{"formula": "Sn7CeO16", "sg": "No. 14", "xc": "HSE06", "computed band gap [eV]": 3.13}
{"formula": "Pd2Sr3O5", "sg": "No. 71", "xc": "HSE06 with spin-orbit coupling where it matters, at 300 K", "density-of-states mass of the electrons in HSE06 [mₑ]": 1.20}
{"formula": "CaLi2Si4S4", "sg": "No. 164", "xc": "r²SCAN+rVV10 with independent particles and HSE06's gap, at long wavelengths", "long-wave birefringence by independent particles": 0.044, "long-wave refractive index by independent particles": 2.55}
{"formula": "pyrite-type MgTe2", "sg": "No. 205", "case": "temperature: 600, bands: hse06, carriers: electrons, doping: 19", "xc": "phonons at Γ and the response to a field (r²SCAN+rVV10)", "static permittivity, as AMSET was given it": 12.5, "polar phonon's effective energy [meV]": 31}
{"formula": "Ga2CdSiP4", "sg": "No. 121", "case": "temperature: 300, mass of: Si, mass: 118.7", "xc": "Boltzmann equation in PET-MAD, on a structure that the potential relaxed and DFT didn't, with Si's mass set to 118.7", "mean lattice thermal conductivity at 300 K by the Boltzmann equation in a learned potential, with one element's mass changed [W/(m K)]": 25.98, "lattice thermal conductivity in its best direction at 300 K by the Boltzmann equation in a learned potential, with one element's mass changed [W/(m K)]": 27.27, "lattice thermal conductivity in its worst direction at 300 K by the Boltzmann equation in a learned potential, with one element's mass changed [W/(m K)]": 23.40, "ratio of the best direction's lattice thermal conductivity to the worst's at 300 K by the Boltzmann equation in a learned potential, with one element's mass changed": 1.17, "mean lattice thermal conductivity with one isotope of each element at 300 K by the Boltzmann equation in a learned potential, with one element's mass changed [W/(m K)]": 27.69, "mean width of the phonons, as a share of their frequency, at 300 K by the Boltzmann equation in a learned potential, with one element's mass changed [%]": 0.47}
{"formula": "ThSrAs2", "sg": "No. 227", "case": "(100) slab", "xc": "r²SCAN+rVV10", "ionization potential [eV]": 4.07}
{"formula": "ordered Ge0.5Si0.5", "sg": "No. 166", "xc": "r²SCAN", "magnetic moment [μB/atom]": 0.00}
{"formula": "MgLi2SiTe4", "sg": "No. 82", "case": "(100) slab", "xc": "r²SCAN", "surface energy [J/m2]": 0.36}
{"formula": "CdHgAg", "sg": "No. 107", "xc": "r²SCAN+rVV10, from the Fermi surface", "mean plasma frequency [eV]": 8.23}
{"formula": "ordered SnTe0.5Se0.5", "sg": "No. 26", "case": "temperature: 900, bands: hse06, carriers: electrons, doping: 19", "xc": "r²SCAN's bands fitted to HSE06's (without spin-orbit coupling)", "band gap of the bands used, in HSE06 [eV]": 0.82}
{"formula": "DyHS", "sg": "No. 194", "xc": "an independent-particle absorption spectrum (r²SCAN+rVV10, shifted to HSE06's gap)", "remark": "4f levels left out", "computed height of the onset of absorption above the band gap [eV]": 0.08, "birefringence at 589 nm": 0.126, "refractive index at 589 nm": 2.76}
{"formula": "W2MoB3", "sg": "Cmcm", "xc": "r²SCAN+D4", "computed band gap [eV]": 0.00}
{"formula": "CoCaO3", "sg": "No. 62", "case": "(120) slab", "xc": "r²SCAN", "surface energy [J/m2]": 0.96}
{"formula": "Ag2Mg3Sr", "sg": "No. 191", "xc": "r²SCAN", "bulk modulus [GPa]": 43}
{"formula": "CuTeBr", "sg": "P4122", "xc": "optB86b-vdW", "volume [Å³/atom]": 26.9, "measured": "CuTeBr (Fddd): volume 26.53 Å³/atom (diffraction)"}
{"formula": "PtPS", "sg": "No. 60", "xc": "rev-vdW-DF2", "magnetic moment [μB/atom]": 0.00}
{"formula": "ordered GaSb0.25As0.75", "sg": "No. 215", "xc": "r²SCAN", "electronic permittivity by r2SCAN": 12.97}
{"formula": "IrMgH2", "sg": "No. 123", "xc": "PBEsol", "density [g/cm³]": 9.78, "energy above competing phases [meV/atom]": 133, "states at Fermi level [per eV per atom]": 0.15}
{"formula": "Fr2Si4O9", "sg": "C2/m", "case": "(001) surface", "xc": "r²SCAN", "ionization potential [eV]": 5.06}
{"formula": "TiSe2O6", "sg": "No. 14", "xc": "r²SCAN+rVV10", "bulk modulus [GPa]": 30}
{"formula": "PtSiS", "sg": "P213", "case": "temperature: 300, mass of: Pt, mass: 58.7", "xc": "Boltzmann equation in r²SCAN+rVV10, with Pt's mass set to 58.7", "share of the lattice thermal conductivity that is tunnelling between modes at 300 K by the Boltzmann equation in r2SCAN, with one element's mass changed [%]": 0.00, "share of the heat-carrying phonons' scattering that is by four-phonon collisions at 300 K by the Boltzmann equation in r2SCAN, with one element's mass changed [%]": 3.0, "free path beyond which half of the heat is carried at 300 K by the Boltzmann equation in r2SCAN, with one element's mass changed [nm]": 112.8, "lattice thermal conductivity along a at 300 K by the Boltzmann equation in r2SCAN, with one element's mass changed [W/(m K)]": 42.18, "lattice thermal conductivity along b at 300 K by the Boltzmann equation in r2SCAN, with one element's mass changed [W/(m K)]": 42.18, "lattice thermal conductivity along c at 300 K by the Boltzmann equation in r2SCAN, with one element's mass changed [W/(m K)]": 42.18}
{"formula": "CaYbSe2", "sg": "R-3m", "xc": "HSE06", "computed band gap [eV]": 1.56}
{"formula": "Mg3B4O", "sg": "No. 166", "xc": "r²SCAN", "density [g/cm³]": 2.88, "energy above competing phases [meV/atom]": 28, "cohesive energy [eV/atom]": 4.94, "states at Fermi level [per eV per atom]": 0.18}
{"formula": "WO3", "sg": "No. 157", "xc": "r²SCAN", "electronic permittivity by r2SCAN": 4.74, "measured": "WO3 (P21/c): electronic permittivity 5 (300 K)"}
{"formula": "ordered Ge0.25Si0.75", "sg": "No. 122", "xc": "r²SCAN", "volume [Å³/atom]": 20.7}
{"formula": "Be8CuNi4", "sg": "No. 166", "xc": "r²SCAN", "formation energy [eV/atom]": -0.30}
{"formula": "FeSi-type RuSi", "xc": "Boltzmann equation in r²SCAN", "share of the lattice thermal conductivity that is tunnelling between modes at 300 K by the Boltzmann equation in r2SCAN [%]": 1.00, "ratio of the best direction's lattice thermal conductivity to the worst's at 300 K by the Boltzmann equation in r2SCAN": 1.00, "lattice thermal conductivity in its worst direction at 300 K by the Boltzmann equation in r2SCAN [W/(m K)]": 16.02, "mean width of the phonons, as a share of their frequency, at 300 K by the Boltzmann equation in r2SCAN [%]": 0.70, "mean lattice thermal conductivity at 300 K by the Boltzmann equation in r2SCAN [W/(m K)]": 16.02}
{"formula": "(C2H6)(CH4)(HCl)2(PBrF2)", "sg": "No. 2", "case": "(001) slab", "xc": "r²SCAN+rVV10", "remark": "perhaps lowered by a distortion", "surface energy [J/m2]": 0.09}
{"formula": "Mo4TaTiSc4C10", "sg": "No. 160", "xc": "r²SCAN", "formation energy [eV/atom]": -0.56}
{"formula": "MnGe2O6", "sg": "No. 58", "case": "temperature: 300, grain: 20", "xc": "Boltzmann equation in r²SCAN", "remark": "without scattering by spins", "mean lattice thermal conductivity at 300 K by the Boltzmann equation in r2SCAN [W/(m K)]": 36.16, "lattice thermal conductivity in its worst direction at 300 K by the Boltzmann equation in r2SCAN [W/(m K)]": 24.11, "ratio of the best direction's lattice thermal conductivity to the worst's at 300 K by the Boltzmann equation in r2SCAN": 2.28, "mean lattice thermal conductivity in r2SCAN at 300 K in grains of 20 nm [W/(m K)]": 10.7}
{"formula": "MnNa2GeF6", "sg": "No. 146", "xc": "r²SCAN+U", "shear modulus [GPa]": 14, "Young's modulus [GPa]": 39}
{"formula": "Nb2MgN3", "sg": "No. 193", "xc": "r²SCAN", "shear modulus [GPa]": 204, "Young's modulus [GPa]": 492}